With PBEsol, we obtain for a two-dimensional (2D) nanosheet of WSSe (remark: doubtful) an electron band mass of 0.62 m₀.
Calculations on TiHfCN in P4/mmm with PBE yield a C13 of 105.8 GPa, a C33 of 520.8 GPa and a C44 of 168.1 GPa.
Calculations on La2ZnSiO6 in P4/mmm with HSEsol yield a computed VBM–CBM gap of 2.1 eV.
Calculations on B82 Ni2In (under 2 GPa pressure) with PBE yield a unit-cell parameter a of 4.300 Å, a unit-cell parameter c of 5.228 Å, a density of 9.213 g cm⁻³, a mean nearest-neighbor separation of 2.526 Å, a distance from indium to the closest atom in its first coordination shell of 2.482 Å and a longest center-to-vertex distance in the In coordination polyhedron of 2.806 Å. Experimentally, Ni2In (β, NiAs type, P63/mmc) at ambient pressure has a = 4.17, c = 5.12 Å.
With PBEsol, we obtain for MgHgZnTe3 in Imm2 (uniaxially strained by +2% along [010]) a longest center-to-vertex distance in the Zn coordination polyhedron of 2.675 Å and an average strain perpendicular to the loading direction of -0.670 %.
Calculations on Re3Fe3Pd2 in Amm2 with LAK (remark: doubtful: it includes the strain energy of another functional's geometry) yield a formation energy per atom of 0.3 eV/atom.
With PBE, we obtain for Cu2SnO4 in Fd-3m (remark: doubtful: the cell is unstable against strain in DFT) a C11 of 126.2 GPa, a C12 of 161.4 GPa and a C44 of 55.24 GPa.
With LDA, we obtain for hexagonal Mg2Ni a mean atomic volume of 16 Å³ per atom. Experimentally, it has a volume of 17.25 Å³/atom (diffraction).
Calculations on FeCoPtPd in Pmmm (at the lattice parameters of FeCoPtNi) with PBEsol yield a DOS within ~0.2 eV of E_F of 0.648 states/eV per atom, an average Fermi velocity of 4.262 10⁵ m/s, a spin polarization around the Fermi energy of -31.90 % and a largest atomic spin magnetic moment of 2.853 μB.
With PBE, we obtain for TiHf3C3N in R3m (+1% biaxial strain in the (0001) plane) a perpendicular strain ε_⊥ along the (0001) normal of -0.487 %.
With AM05+SOC, we obtain for rocksalt NdSe a net spin moment of 1.9 μ_B/atom.
Calculations on MgZnO2 in P3m1 with rSCAN yield an electron band mass of 0.30 m₀.